tetragonal Tl₂ZnF₄ (I4/mmm, tetragonal), biaxially strained by +1% in the (001) plane / PBEsol / mean atomic volume: 16.7 A^3/atom
trigonal MoSn₃Te₈ (P3m1, trigonal) / rev-vdW-DF2 / mean atomic volume: 30.4 A^3/atom
TiAuNiGa (F-43m) / vdW-DF3-opt1 / mean atomic volume: 14.5 A^3/atom
HfGe2 (Cmcm), -1.5% uniaxial strain along [100] / PBEsol / mean atomic volume: 17.4 A^3/atom; vs lab value: unstrained HfGe2 (Cmcm): volume 18.03 Å³/atom (diffraction)
orthorhombic Rb₂PbSb₂ (Ibam, orthorhombic) / r2SCAN / mean atomic volume: 45.4 A^3/atom
trigonal Ti₃MoCu₂ (P-3m1, trigonal) / PET-OMat-S (machine-learned potential) / mean atomic volume: 14.9 A^3/atom
orthorhombic Nb₂PtPd₃ (Pmm2, orthorhombic), biaxially strained by -0.75% in the (100) plane / PBEsol / mean atomic volume: 15.2 A^3/atom
Tl2BiO5 (C2/c), -1.5% uniaxial strain along [100] / r2SCAN / mean atomic volume: 15.2 A^3/atom
monoclinic W₆Si₃C₂N (P2, monoclinic), biaxially strained by +0.5% in the (001) plane / PBEsol / mean atomic volume: 12.9 A^3/atom
monoclinic AlNi (C2/m, monoclinic), biaxially strained by -3% in the (001) plane / MEAM (force field) (remark: doubtful: it relaxed to a cell whose proportions differ from the given one's by over 8%) / mean atomic volume: 12.5 A^3/atom; vs lab value: unstrained AlNi (Pm-3m): volume 11.96 Å³/atom (diffraction)
cubic MgZrPdCd (F-43m, cubic) / MS-B86bl / mean atomic volume: 18.9 A^3/atom
Ta2ZnC (R-3m) / PET-OMAD-S (machine-learned potential) / mean atomic volume: 13.9 A^3/atom